Computed values

With r2SCAN, we obtain for the potassium silver aluminum fluoride K2AgAl3F12 in R-3m, No. 166 a volume of 13.5 Å³/atom.
Calculations on the Fe-Pd-Al compound FePd8Al2 in Immm, No. 71 with r2SCAN yield a volume of 14.8 Å³/atom.
With r2SCAN, we obtain for Y3Au3Sb4 in I-43d a volume of 24.3 Å³/atom. Experimentally, Y3Au3Sb4 (I-43d) has a volume of 23.66 Å³/atom (diffraction).
Calculations on LiIr(SO4)2 in C2/m with r2SCAN yield a volume of 11.1 Å³/atom.
With r2SCAN, we obtain for MgAg4In2 in P63/mmc a volume of 19.6 Å³/atom.
With r2SCAN, we obtain for the Ca-Ga-Al compound Ca6Ga5Al in Cmmm, No. 65 a volume of 24.4 Å³/atom.
With r2SCAN+U, we obtain for VAsO2 in C2/m, No. 12 a volume of 12.3 Å³/atom.
With r2SCAN, we obtain for the Zr-Pt-Al compound ZrPt9Al2 in P4/mmm, No. 123 a volume of 15.2 Å³/atom.